First-principles data

[PBEsol] PbCdSn2Se4 in C2/m, #12: bulk modulus = 57 GPa
[HSE06] Heusler TiCu2Al, uniaxially strained by +1.5% along [110]: minimum optical phonon frequency ω_min at the Γ point (imaginary modes negative) = 142.0 cm-1
[HSE06] CaYGaSi in Amm2, #38: density of states within about 0.2 eV of the Fermi energy = 0.448 states/eV per atom
[PBEsol] ZrW2AlC2 in P6_3/mmc, #194: ΔE_f = -0.39 eV atom⁻¹
[GAM] Ta2O5 (ditantalum pentoxide) in Pmmn, #59, uniaxially strained by -1.5% along [010]: E_strain = 2.144 meV atom⁻¹, stress along the uniaxial loading direction (positive for tension) = -3.075 GPa
[HSE06] CsClF6 in R-3: ΔE_f = -1.11 eV atom⁻¹
[OFR2] LaFBr2 in P63/mmc: theoretical minimum direct band gap = 3.884 eV
[r²SCAN+rVV10] LiInZrSe3 in P2_1/m, #11: harmonic mean of the directional hole effective masses = 0.472 m_e
[WC] Cd4SrO5 in I4/m, #87 (remark: without LO-TO splitting): highest optical phonon frequency at Γ = 439 cm-1
[r²SCAN] Zr2Pb2CGe3 in Pmm2, #25: density of states within about 0.2 eV of the Fermi energy = 0.511 states/eV per atom
[r²SCAN] stannite-type CZGeSe, under biaxial strain of +1% in the (001) plane (remark: without LO-TO splitting): highest optical phonon frequency at Γ = 261 cm-1
[r²SCAN] Zr2CoSi2 in C2/m, #12, uniaxially strained by -3% along [100], zero transverse strain (remark: without LO-TO splitting): highest optical phonon frequency at Γ = 438 cm-1
[HSE06] TaIrPtAl in R3m, #160 (remark: doubtful: it relaxed to a cell whose proportions differ from the given one's by over 8%): density of states within about 0.4 eV of the Fermi energy = 0.399 states/eV per atom
[PBEsol] Ca2PtAu5Al4 in Cmmm, #65: bulk modulus = 111 GPa
[HSE06+D3(BJ)] Ti2SnAsTe2 in P-4m2, #115 (remark: without LO-TO splitting): highest optical phonon frequency at Γ = 300 cm-1
[PET-OMAD-S (machine-learned potential)] WMo3C4 in P-6m2: minimum optical phonon frequency ω_min at the Γ point (imaginary modes negative) = 186.3 cm-1
[HSE06] SrZn2PtGe in I4mm, #107: theoretical E_gap = 0.00 eV
[PBEsol] Ru3Ni in P-6m2: minimum optical phonon frequency ω_min at the Γ point (imaginary modes negative) = 131.4 cm-1, phonon-limited basal-plane resistivity at 300 K = 9.464 uOhm cm, phonon-limited electrical resistivity ρ_c at 300 K = 13.34 uOhm cm, electron-phonon coupling constant λ = 0.344, electron mean free path at 300 K = 6.405 nm
[LDA] TaNi in P4/nmm: theoretical E_gap = 0.00 eV
[PBEsol] Cd7S3SeTe3 in R3m, #160: ΔE_f = -0.48 eV atom⁻¹
[r²SCAN] CsRbLa2O4 in P-6m2, #187, under biaxial strain of -1.5% in the (0001) plane: minimum optical phonon frequency ω_min at the Γ point (imaginary modes negative) = 36.29 cm-1, direction-averaged optical dielectric constant = 3.711, n_avg (long-wavelength limit, mean over directions) = 1.926, birefringence (n_e − n_o) = -0.107
[PBEsol+DMFT] Ni6AgSb in P-6m2, #187, at the lattice parameters of Ni6InSb: largest long-lived d-shell local moment in the paramagnetic state = 0.239 μ_B, maximum equal-time d-shell moment = 1.001 μ_B, effective mass enhancement = 2.013
[TM] rocksalt zirconium(III) nitride, under biaxial strain of -3% in the (111) plane: theoretical E_gap = 0.00 eV [experiment: unstrained ZrN (Fm-3m): band gap = 0 eV (a metal, no gap)]
[SOGGA11] CaAuHg3 in I4mm, #107: minimum optical phonon frequency ω_min at the Γ point (imaginary modes negative) = 33.95 cm-1